At the GW (G0W0@r2SCAN) level, LiBO2 [I-42d] shows a calculated band-gap energy of 10.8 eV. In experiments on LiBO2 (P21/c), the optical gap is 7.56 eV (vacuum-UV transmission cutoff).

According to r2SCAN meta-GGA, orthorhombic copper(II) selenide has a calculated band-gap energy of 0.0 eV.

According to r2SCAN meta-GGA, Ba9Sc2Si6O24 [R-3] has a crystallographic density Dx of 5.03 g cm⁻³, a ΔE vs. competing phases of -4 meV/atom and a cohesive energy of 6.32 eV atom⁻¹.

At the r2SCAN meta-GGA level, the (001) surface plane of Cd4PoSe3 [I-42m] shows a surface energy σ of 0.4 J/m^2.